Computed values

cubic cuprous nitride (Pm-3m), under biaxial strain of -0.8% in the (110) plane by HSE06 hybrid DFT => computed smallest direct gap 1.590 eV; vs measured: Cu3N (Pm-3m): smallest direct gap 1.79 eV (direct Tauc gap, N-rich film sputtered in pure N2 at 3.5 Pa, surface oxidised, transmission)
trigonal Mg2Hg2SSe3 (P3m1) by DFT (PBEsol) => computed smallest direct gap 0.150 eV
monoclinic TeBr3 (Cm) by HSE06+D3 => computed smallest direct gap 2.932 eV
LiCd2GaTe4 (I-42m) by r2SCAN meta-GGA => computed smallest direct gap 1.739 eV
scheelite-type CaMoO4 (I41/a), +2.25% shear strain between [110] and [001] by HSE06 hybrid DFT => computed smallest direct gap 5.048 eV, hole mass (harmonic mean over directions) 2.130 m_e, energy relative to the unstrained cell 0.711 meV/atom, shear stress 0.764 GPa; vs measured: unstrained CaMoO4 (I41/a): band gap 4.76 eV (single crystal, optical absorption edge)
rhombohedral CdSiCl6 (R-3) by GW (G₀W₀@r2SCAN) => computed smallest direct gap 4.793 eV
pyrite platinum dinitride, under biaxial strain of -1.6% in the (001) plane by HISS => computed smallest direct gap 3.691 eV
ScNbF8 (Amm2) by HSE06 hybrid DFT => computed smallest direct gap 6.137 eV
monoclinic C14H8S2 (P21/c), pressurized to 8 GPa by r2SCAN+D4 => computed smallest direct gap 2.088 eV
trigonal NaCaLaBr6 (P3), constrained to the NaPbLaBr6 lattice by HSE06 hybrid DFT => computed smallest direct gap 5.169 eV
tetragonal ZnGa2GeN4 (I-42m) by HSE06 hybrid DFT => computed smallest direct gap 3.041 eV; vs measured: ZnGa2GeN4 (alloy, P63mc): band gap 3.02 eV
monoclinic CsKO2 (C2/c) by HSE06 hybrid DFT => computed smallest direct gap 3.431 eV, hole mass (harmonic mean over directions) 3.461 m_e
orthorhombic elemental nitrogen (C2221), pressurized to 1.5 GPa by HSE06+D3 => computed smallest direct gap 9.463 eV, median energy of the optical transitions 13.81 eV; vs measured: N2 (Pa-3): optical gap 8.5 eV (film, 6 K, VUV absorption)
cubic indium(III) fluoride (Pm-3m), constrained to the ScF3 lattice by TASK => computed smallest direct gap 8.033 eV; vs measured: unstrained InF3 (R-3c): band gap 8.2 eV
trigonal ScAl6GaN8 (P3m1), uniaxial strain ε = +1.2% along [0001] by DD-RSH-CAM => computed smallest direct gap 5.146 eV, median energy of the optical transitions 10.61 eV
tetragonal LiCu2AgZrSe4 (P-42m), sheared by +3% between the [001] and [100] axes by TASK => computed smallest direct gap 2.559 eV
cubic Na3CaYS4 (P-43m) by PBE0@PBE => computed smallest direct gap 5.011 eV
tetragonal bismuth oxyselenide (I4/mmm), uniaxial strain ε = -1.6% along [100] by revPBE0 => computed smallest direct gap 2.869 eV
monoclinic Y2ScAlO6 (C2/m) by CAM-B3LYP => computed smallest direct gap 9.130 eV
triclinic CH8N4O4Se (P-1) by HSEsol => computed smallest direct gap 5.969 eV
C6HF5O (Cc), -3% uniaxial strain along [100], other dimensions held by DFT-LDA => computed smallest direct gap 3.546 eV
orthorhombic C2H6I5SeTa (Cmc21) by DFT-LDA => computed smallest direct gap 1.139 eV
tetragonal SiGeS4 (I-4) by r2SCAN meta-GGA => computed smallest direct gap 3.021 eV
monoclinic C7H5P (Pc), uniaxial strain ε = -0.5% along [010] by HSE06+D3 (remark: doubtful: the cell may not be fully relaxed) => computed smallest direct gap 4.147 eV, hole mass (harmonic mean over directions) 2.954 m_e, energy relative to the unstrained cell 0.007 meV/atom, uniaxial stress, positive in tension -0.073 GPa
Sc2S2Se (R-3m) by SCAN => computed smallest direct gap 2.575 eV
SNF3 (Pnma), at 4 GPa by HSE06+D3 => computed smallest direct gap 6.423 eV
SPF3 (Pnma) by rev-vdW-DF2 => computed smallest direct gap 2.495 eV
rhombohedral tellurium disulfide (R-3m) by HSE06+D3(BJ) => computed smallest direct gap 0.893 eV
triclinic sulphur (P-1), pressurized to 0.5 GPa by HSE12s => computed smallest direct gap 3.287 eV
triclinic C16H8N2 (P-1) by TASK => computed smallest direct gap 1.817 eV
tetragonal LiIn5S4Se4 (P-42m), uniaxial strain ε = -2% along [110] by GW (G₀W₀@HSE06) => computed smallest direct gap 2.447 eV
monoclinic Bi3SbO2S4 (Cm), pressurized to 6 GPa by HSE06 hybrid DFT => computed smallest direct gap 1.645 eV